{"compound": "TiMnO3", "space_group": "R3c", "system": "pressure: 2.5 GPa", "method": "CHGNet 0.3.0 (machine-learned potential)", "volume [Å³/atom]": 10.8, "experiment": "TiMnO3 (R-3) at ambient pressure: volume 10.89 Å³/atom (diffraction)"}
{"compound": "ordered Mg0.5Zn0.5Ga2O4", "space_group": "F-43m", "method": "PBEsol", "volume [Å³/atom]": 10.4}